DFT results

UFe2Si2 [No. 139] ((001) biaxial strain, ε = +0.75%) was studied in SevenNet-l3i5 (machine-learned potential) (remark: without LO-TO splitting), where its maximum zone-center phonon frequency (no LO-TO splitting) equals 408 1/cm.

Mn4NiAl5 [P4/mmm] (+2% biaxial strain in the (100) plane) was studied in PET-OMat-S (machine-learned potential), where its strain energy equals 8.934 meV atom⁻¹ and its ⟨σ_∥⟩ (tension positive) equals 5.314 GPa.

Within hybrid DFT (HSE06), SrB2PbO6 [No. 148] ((0001) biaxial strain, ε = +3%) is found to have an average volume per atom of 13 Å^3/atom.

Within N12-SX, Al4NPAs2 [P-4m2] is found to have a calculated electronic band gap of 1.4 eV.

Within DFT-PBEsol, KReF6 [No. 225] (uniaxial [110] strain of +1%) is found to have a spin polarisation near the Fermi level of 100 %, a largest atomic spin magnetic moment of 1.523 μB, a strain energy of -0.008 meV atom⁻¹ and an applied uniaxial stress (σ > 0 for tension) of 0.040 GPa.

Within MACE-MPA-0 (machine-learned potential), ordered RuGe0.5Si0.5 [No. 4] is found to have a formation energy per atom of -0.5 eV/atom.

Within DFT (r2SCAN), AgIn5 [No. 65] ((100) biaxial strain, ε = +1.6%) is found to have an average volume per atom of 25 Å^3/atom.

Within DFT-PBEsol, LiScBi2O6 [No. 146] is found to have a compression modulus of 55 GPa.

Ag3AsSe3 [No. 161] was studied in DFT (LDA) (remark: doubtful: it includes the strain energy of another functional's geometry), where its formation energy per atom equals 0.0 eV/atom. In the lab, it shows a formation enthalpy of -102 kJ/mol (at 298 K, by electromotive force measurements).

Mg2Ni2Si3 [No. 12] (uniaxial [100] strain of -1%) was studied in DFT (LDA), where its calculated electronic band gap equals 0.0 eV.

Within hybrid DFT (HSE06), Ga3AlN3P [No. 160] ((0001) biaxial strain, ε = -1.5%) is found to have a calculated electronic band gap of 0.8 eV.

Within DFT-PBEsol, Ru3Ni [No. 25] is found to have a lowest Γ-point phonon frequency excluding acoustic modes (imaginary reported as negative) of 140.4 1/cm.